Q: What does PBEsol give for MnIr$_2$Co (I-4m2)?
A: The magnetic moment is 0.58 μ_B/atom.

Task: estimate the PBEsol+DMFT result for the (110) facet of Mn$_2$Au$_3$Al (P4mm) (4.8 Å thick film).
Answer: largest lasting magnetic moment of any d shell in the paramagnetic regime 4.008 μ_B and largest instantaneous d-shell moment m$_{inst}$ 4.076 μ_B

Q: What does r²SCAN give for K$_5$RbAu$_2$Br$_4$ (C2)?
A: The volume per atom is 37.4 A^3/atom.

Task: estimate the PET-OMAD-S (machine-learned potential) result for neutral Ti on the Zr site in HfZr$_4$TiSi$_4$ (P4/m) (30-atom supercell, elemental reference states).
Answer: formation energy E$_f$ 0.44 eV

Task: estimate the HSE06 result for a neutral vacancy on the Se sublattice (site 4 of 4) in Pt$_4$SSe$_4$Te$_3$ (Cm) (supercell of 24 atoms).
Answer: DOS within ~0.4 eV of E$_F$ 0.228 states/eV per atom

Q: What does r²SCAN give for neutral C on the Ge site (site 3 of 3) in Si$_6$CGe$_5$ (P1) (supercell of 36 atoms)?
A: The average outward relaxation of the first-neighbor shell around the defect is -0.343 Å and the maximum host-atom displacement is 0.365 Å.

Task: estimate the HSE06 result for a neutral vacancy on the Ge sublattice (4-fold site) in Ba$_2$Pt$_4$NiGe$_3$ (P-4m2) (supercell of 30 atoms).
Answer: DOS within ~0.4 eV of E$_F$ 0.450 states/eV per atom

Q: What does HSE06+D3(BJ) give for a two-dimensional (2D) nanosheet of ordered MoSe$_{1.8}$Te$_{0.2}$ (Cm) (1 ML)?
A: The calculated VBM–CBM gap is 1.93 eV.
In experiments on MoSe1.8Te0.2 (alloy, P63/mmc), the optical gap is 1.49 eV (1 layer, photoluminescence peak).